Calculated properties

- (11-20) rhombohedral bismuth surface in R-3m, 9.2 Å film: DFT-LDA workfunction 4.37 eV [expt.: Bi (R-3m): work function = 4.32 eV (mean of literature values)]
- Ga3TeSe2, sheet: HSE06@PBE valence band maximum below the vacuum level 5.84 eV
- YScGeSiO7 in P1: MACE-MPA-0+D3(BJ) (machine-learned potential) ΔEf -3.11 eV/atom
- B2 AlNi in Pm-3m, Ge substituting for Al, 1 in 16: AM05 density of states within about 0.4 eV of the Fermi energy 0.432 states/eV per atom
- (11-20) ordered Mg0.5Zn0.5Se surface in R3m, 12.2 Å film: HSE theoretical minimum direct energy gap 3.184 eV
- α-cristobalite SiO2 in P41212, (001) surface, 5.3 Å film: GGA-PBEsol theoretical minimum direct energy gap 3.141 eV [expt.: bulk SiO2 (P42/mnm): optical gap = 8.75 eV (single crystal, 290 K, optical absorption threshold)]
- Li2IrOsO6 in R-3, neutral Ir-on-Os antisite, 40-atom cell, from the pure elements: PET-MAD-S 1.6 (machine-learned potential) formation energy E_f 1.38 eV
- Ge2CO2 in I-4m2, sheet, 1 layer: PBE+D3(BJ) ⟨dNN⟩ 1.856 angstrom, separation of the outermost nuclei along the surface normal 4.239 angstrom, unit-cell parameter a 3.124 angstrom
- Ga2SbAs in Pmm2, S substituting for As (site 2 of 2), 1 in 6: SevenNet-l3i5 (machine-learned potential) energy of substitution -0.09 eV
- nickel diarsenide, (001) film, about 9 Å thick, with Pd for the outermost Ni: GGA-PBE density of states within about 0.2 eV of the Fermi energy 0.500 states/eV per atom
- NiAs-type ScTe in P63/mmc, under +1% of biaxial strain in the (0001) plane: GGA-PBEsol density of states within about 0.4 eV of the Fermi energy 0.749 states/eV per atom
- (1 1 0) zinc-blende tantalum carbide surface, 10.2 Å film: GGA-PBEsol density of states within about 0.2 eV of the Fermi energy 0.422 states/eV per atom
- (1 0 0) PdAuSn8 surface in C222, 6.6 Å film: GGA-PBE (remark: doubtful) density of states within about 0.2 eV of the Fermi energy 0.357 states/eV per atom
- hexagonal La2O2S in P-3m1, Y substituting for La, 1 in 12: HSE06@PBE theoretical largest energy gap near the Fermi level 4.278 eV, theoretical E_LUMO − E_HOMO 4.278 eV
- Si5C3Ge2 in Cm: optB88-vdW density of states within about 0.4 eV of the Fermi energy 0.111 states/eV per atom
- ZrSn3Se8 in P-3m1: LAK electron band mass 0.46 mₑ